Calculated properties

According to HSE06 with spin-orbit coupling, AsSeI (P2₁/c) (geometry optimized at the r²SCAN+rVV10 level) has a theoretical bandgap of 2.0 eV.
At the DFT-LDA level, CsH₂PO₄ (P2₁/m) shows an average volume per atom of 13 A^3/atom. Measurements on it find a volume of 14.67 Å³/atom (diffraction).
According to r2SCAN meta-GGA, EuTiO3 (Pm-3m) has a heat of formation of -3.5 eV per atom.
According to RPBE, In₂Na₂GeSe₆ (Cc) has a unit-cell edge length a of 13.093 Å, a unit cell dimension b of 8.611 Å, a unit-cell parameter c of 13.367 Å and an angle between the a and c axes of 108.04 deg.
At the B3LYP level, Mn2O3 (Pbca) shows a theoretical bandgap of 2.5 eV. Measurements on Mn2O3 (ζ, perovskite, P-1) find a band gap of 0.45 eV (direct).
At the RPBE level, Sn₂ZnSr₂OS₆ (P4̄2₁m) shows a theoretical bandgap of 1.9 eV. In the lab, it shows a band gap of 3.52 eV (tetragonal).
At the BLYP level, FeGa3 (P42/mnm) shows an average volume per atom of 17 A^3/atom. In experiments on FeGa3 (P42/mnm), the volume is 16.12 Å³/atom (diffraction).
According to BLYP, Lu₇CsS₁₁ (Cmce) has a unit-cell edge length a of 15.674 Å, a unit cell dimension b of 13.639 Å and a unit-cell parameter c of 19.185 Å. In experiments on it, a = 15.228, b = 13.357, c = 18.777 Å (293 K, diffraction, on the paper's own axes).
At the AFQMC level, cubic SrF₂ (Fm3̄m) (using the r²SCAN-relaxed structure) (remark: in a supercell of 6 atoms, carried to the infinite crystal by the RPA) shows an average volume per atom of 16 A^3/atom. Experimentally, it has a volume of 15.54 Å³/atom (diffraction).
At the OFR2 level, MoI₂ (Cmce) shows a net magnetization of 0.0 μB/atom.
According to r2SCAN meta-GGA, Bi₂Sr₂O₅ (Pnma) has an average volume per atom of 19 A^3/atom.
At the vdW-DF3-opt2 level, B2 HfCo (Pm-3m) shows a net magnetization of 0.0 μB/atom.
At the revPBE level, K4Ge(P2S6)2 (C2/c) (remark: it relaxed far from the starting structure) shows a heat of formation of -0.7 eV per atom.
At the HSE06 hybrid DFT level, Ba (Im3̄m) shows a Debye temperature of 103 K. Measurements on it find a Debye temperature of 110 K (compiled low-temperature limit).
At the r2SCAN meta-GGA level, Ni₂Ti₄O (Fd3̄m) shows an orientation-averaged shear modulus G of 99.7 GPa, a Young's modulus of a randomly oriented polycrystal of 250 GPa, a polycrystalline Poisson's ratio ν of 0.255, an elastic stiffness c11 of 300 GPa, an elastic stiffness c12 of 106 GPa and an elastic stiffness c13 of 106 GPa. When Ni2Ti4O (phase not stated) is measured, the Young's modulus is 261.9 GPa (reaction phase in brazed joint, nanoindentation).
According to r²SCAN+D4, YMnO3 (P63cm) has a theoretical bandgap of 1.0 eV. Experimentally, it has an optical gap of 1.28 eV (hexagonal, single crystal, 298 K, absorption edge).
At the revPBE level, beta-AuTi₃ shows a net magnetization of 0.0 μB/atom.
According to r2SCAN meta-GGA, tetragonal Pt₂Si has a heat of formation of -0.8 eV per atom. Experiment gives it a formation enthalpy of -190 kJ/mol (298.15 K, calorimetry).
According to B3LYP, GaZr₂ (I4/mcm) has a unit-cell edge length a of 6.767 Å and a unit-cell parameter c of 5.470 Å. Experiment gives it a = 6.712, c = 5.443 Å (CuAl2 type).
According to r2SCAN meta-GGA, monoclinic GaTe has an average volume per atom of 32 A^3/atom. When it is measured, the volume is 29.94 Å³/atom (diffraction).
At the PBEsol+DMFT at 600 K, paramagnetic level, AuTeI (P2₁/c) (geometry optimized at the r²SCAN+rVV10 level) shows a theoretical bandgap of 1.0 eV. In the lab, it shows an optical gap of 0.9 eV (approximate value, spectral reflectance).
According to G₀W₀@PBE, löllingite-type RuAs₂ (using the r²SCAN-relaxed structure) has a theoretical smallest valence-to-conduction band separation at the same k-point of 1.04 eV.
At the LAK level, AgTlTe₂ (I4̄m2) shows a heat of formation of 0.0 eV per atom. When it is measured, the formation enthalpy is -62.1 kJ/mol (298 K, EMF).
At the vdW-DF2 level, rock-salt PbSe shows a heat of formation of -0.6 eV per atom. Experimentally, it has a formation enthalpy of -102.9 kJ/mol, or -0.5332 eV/atom (298 K).